Measurements on unstrained AgInSe2 (I-42d) find a band gap of 1.2 eV (polycrystal, 295 K, optical transmittance). AgInSe$_{2}$ (No. 166) (+2.4% uniaxial strain along [1-100], other dimensions held) was studied in optB88-vdW, where its calculated bandgap equals 0.0 eV.
In experiments on unstrained LuBO3 (R-3c), the volume is 11.31 Å³/atom (diffraction). Within PBE+D3(BJ), beta-LuBO$_{3}$ (+2% biaxial strain in the (0001) plane) is found to have a volume per atom of 12 Å^3/atom.